Simulation summary

crystal  symmetry  system  theory  remark  result  expt.
La2GaAl4Si  Amm2  -  LAK  doubtful  density of states within about 0.2 eV of the Fermi energy 0.262 states/eV per atom  -
Sr2AsBr  R-3m  -  HSE06 hybrid DFT  -  B0 29 GPa  -
In4AlN4As  R3m, rhombohedral  -2.4% [0001] uniaxial strain  GGA-PBEsol  doubtful  strain energy per atom 5.391 meV atom⁻¹  -
Sc4AgNi2Zn  R-3m, rhombohedral  -  HISS  -  calculated electronic band gap 0.00 eV  -
Pb6SnSSe6  R3m, rhombohedral  -  PBEsol0  -  calculated electronic band gap 0.88 eV  -
UO2H2  R-3m  -  HSE06+D3(BJ)  doubtful  hole effective mass mh* harmonically averaged over directions 0.734 m₀  -
Bi2Te3-type In2Te3  -  -  r2SCAN+rVV10  -  density of states within about 0.2 eV of the Fermi energy 0.227 states/eV per atom; energy relative to the F-43m phase -6.93 meV atom⁻¹  -
Y7Ni2TeSe  Imm2, orthorhombic  uniaxially strained by +1% along [001], zero transverse strain  GGA-PBEsol  doubtful: the average over energy may be far from the value at the Fermi level itself, and can even change the other way  density of states within about 0.4 eV of the Fermi energy 0.919 states/eV per atom  -
Pd4LiAg2  Immm  -  GGA-PBEsol  -  V/N 14.9 Å^3/atom  -
C6H6N4O2  P-1, triclinic  -  SevenNet-0+D3(BJ) (machine-learned potential)  -  V/N 9.3 Å^3/atom  volume 9.31 Å³/atom (153 K, diffraction)
YCr2Ga2  I4/mmm, tetragonal  -  mBEEF  -  calculated electronic band gap 0.00 eV  -
C4H5N3O2  P1, triclinic  +1.5% [100] uniaxial strain  r2SCAN+D3(BJ)  -  hole effective mass mh* harmonically averaged over directions 1.514 m₀; strain energy per atom 0.000 meV atom⁻¹; σ (uniaxial, tension positive) -0.017 GPa  -
Na6CdSn2  C2/m  at 6 GPa  GGA-PBEsol  -  V/N 22.8 Å^3/atom  -
Y4CuZn  P4/mmm, tetragonal  -  GGA-PBEsol  -  calculated electronic band gap 0.00 eV  -
In2Al5P6As  R3m, rhombohedral  (11-20) plane strained biaxially by -0.75%  GGA-PBEsol  -  CBM effective mass 0.35 m₀  -
TiRu3  Imm2, orthorhombic  at the lattice parameters of CrRu3  GGA-PBEsol  -  calculated electronic band gap 0.00 eV  -